Q: What does r²SCAN+rVV10 give for NaLiTe [Pnma]?
A: The volume is 24.1 A^3/atom.
Measurements on NaLiTe (Pnma) find a volume of 25.07 Å³/atom (diffraction).

Q: What does r²SCAN+rVV10 give for WAs2Te2O10 [No. 15]?
A: The volume is 13.3 A^3/atom.

Q: What does r²SCAN+rVV10 give for CuHg2GaSe4 [I-4]?
A: The volume is 25.0 A^3/atom.

Task: estimate the r2SCAN meta-GGA result for GaMgF5 [No. 20].
Answer: volume 11.0 A^3/atom